DFT results

Experimentally, K2Te (Fm-3m) has a volume of 46.50 Å³/atom (diffraction).
Task: estimate the r2SCAN+D4 result for dipotassium telluride (Fm-3m).
Answer: mean atomic volume 45.2 A^3/atom

In experiments on AgO (C2/c), the volume is 13.31 Å³/atom (diffraction).
Q: What does DFT (PBEsol) give for AgO (P42/mmc)?
A: The mean atomic volume is 14.3 A^3/atom.

Q: What does PET-MAD-S 1.6 (machine-learned potential) give for Zn3SSe2 (Imm2)?
A: The mean atomic volume is 21.6 A^3/atom.

Task: estimate the DFT (LDA) result for SnHf3O8 (P3m1) (+1.6% biaxial strain in the (0001) plane).
Answer: mean atomic volume 29.3 A^3/atom

Q: What does MACE-MPA-0 (machine-learned potential) give for MgZnGeO4 (Imma) (-2% uniaxial strain along [100])?
A: The mean atomic volume is 10.9 A^3/atom.

In experiments on unstrained Ni (Fm-3m), the volume is 10.94 Å³/atom (diffraction).
Q: What does EAM (force field) give for hcp nickel (P6_3/mmc) (-1.5% biaxial strain in the (0001) plane)?
A: The mean atomic volume is 10.6 A^3/atom.

Task: estimate the DFT (r2SCAN) result for the hafnium zirconium sulfide HfZr3S8 (R-3m).
Answer: mean atomic volume 19.5 A^3/atom

Q: What does DFT (PBE) give for AlBNP (P3m1) (-1% biaxial strain in the (0001) plane)?
A: The mean atomic volume is 11.4 A^3/atom.